Calculated properties

1. Zn2BeCd3Se6 (P3m1): PET-MAD-S 1.6 (machine-learned potential) VRH shear modulus G 21.03 GPa, polycrystalline Young's modulus (Hill) 55.86 GPa, C11 81.39 GPa, C12 37.83 GPa, C13 35.09 GPa, C33 112.5 GPa
2. monoclinic Ba$_{3}$Sr$_{3}$Pb$_{2}$SbGe$_{3}$ (C2, No. 5): SevenNet-0 (machine-learned potential) VRH shear modulus G 11.70 GPa, polycrystalline Young's modulus (Hill) 31.01 GPa, Poisson's ratio (Voigt–Reuss–Hill average) 0.325, polycrystalline P-wave velocity 2.871 km/s, transverse wave speed c$_{T}$ in a polycrystalline solid 1.463 km/s, Debye temperature from elastic constants 147.6 K
3. cubic cobalt metal (Pm$\bar{3}$n, No. 223): PET-OMat-S (machine-learned potential) VRH shear modulus G 50.55 GPa, polycrystalline Young's modulus (Hill) 139.0 GPa, C11 348.5 GPa, C12 104.1 GPa, C44 25.29 GPa, Poisson's ratio (Voigt–Reuss–Hill average) 0.375; vs lab value: Co (P63/mmc): shear modulus 76.532 GPa, Poisson's ratio 0.32 (single crystal, Voigt-Reuss average of measured single-crystal constants); Co (α (hcp), P63/mmc): Young's modulus 210 GPa
4. monoclinic Hf$_{6}$AlGa$_{2}$N$_{3}$ (C2/m, No. 12): PET-MAD-S 1.6 (machine-learned potential) VRH shear modulus G 96.74 GPa, polycrystalline Young's modulus (Hill) 237.8 GPa, Poisson's ratio (Voigt–Reuss–Hill average) 0.229, polycrystalline P-wave velocity 4.919 km/s, transverse wave speed c$_{T}$ in a polycrystalline solid 2.915 km/s, Debye temperature from elastic constants 385.1 K
5. monoclinic FeCo$_{2}$Pt$_{4}$Ni (P2/m, No. 10): PET-OMat-S (machine-learned potential) VRH shear modulus G 108.2 GPa, polycrystalline Young's modulus (Hill) 227.3 GPa, Poisson's ratio (Voigt–Reuss–Hill average) 0.051, polycrystalline P-wave velocity 3.797 km/s, transverse wave speed c$_{T}$ in a polycrystalline solid 2.612 km/s, Debye temperature from elastic constants 357.7 K
6. tetragonal Zr$_{3}$ScPt$_{4}$Pd$_{8}$ (I4/mmm, No. 139): PET-OMat-S (machine-learned potential) VRH shear modulus G 83.58 GPa, polycrystalline Young's modulus (Hill) 216.7 GPa, C11 258.8 GPa, C12 146.5 GPa, C13 132.7 GPa, C33 255.3 GPa
7. tetragonal MgHg$_{2}$Be$_{2}$Se$_{5}$ (I$\bar{4}$m2, No. 119): PET-OMAD-S (machine-learned potential) VRH shear modulus G 18.37 GPa, polycrystalline Young's modulus (Hill) 49.86 GPa, C11 89.79 GPa, C12 30.60 GPa, C13 49.71 GPa, C33 87.62 GPa
8. hexagonal Na$_{3}$Ba$_{3}$Sb$_{2}$Bi (P$\bar{6}$2m, No. 189): DFT-PBEsol VRH shear modulus G 19.27 GPa, polycrystalline Young's modulus (Hill) 47.03 GPa, C11 47.17 GPa, C12 13.89 GPa, C13 18.57 GPa
9. Ca2CoO3 (C2/m): rigid-ion Morse (force field) (remark: not the ground state) VRH shear modulus G 66.08 GPa, polycrystalline Young's modulus (Hill) 168.6 GPa, maximum phonon frequency at Γ (simulation cell) 633.8 cm-1, Poisson's ratio (Voigt–Reuss–Hill average) 0.275, polycrystalline P-wave velocity 7.136 km/s, transverse wave speed c$_{T}$ in a polycrystalline solid 3.973 km/s
10. tetragonal Ti$_{2}$Ni$_{2}$Au (P4/mbm, No. 127): SevenNet-l3i5 (machine-learned potential) VRH shear modulus G 46.12 GPa, polycrystalline Young's modulus (Hill) 126.5 GPa, C11 231.0 GPa, C12 145.0 GPa, C13 135.2 GPa, C33 190.6 GPa
11. rhombohedral NaAg$_{2}$GaCl$_{6}$ (R3, No. 146), constrained to the NaAg$_{2}$InCl$_{6}$ lattice: DFT-PBEsol VRH shear modulus G 6.59 GPa, polycrystalline Young's modulus (Hill) 18.21 GPa, C11 41.27 GPa, C12 27.96 GPa, C13 16.14 GPa
12. Tl2CdSiS4 (I-42m), on the lattice of Tl2CdGeS4: MACE-MPA-0 (machine-learned potential) VRH shear modulus G 9.85 GPa, polycrystalline Young's modulus (Hill) 26.20 GPa, C11 40.41 GPa, C12 15.81 GPa, C13 11.62 GPa, C33 79.45 GPa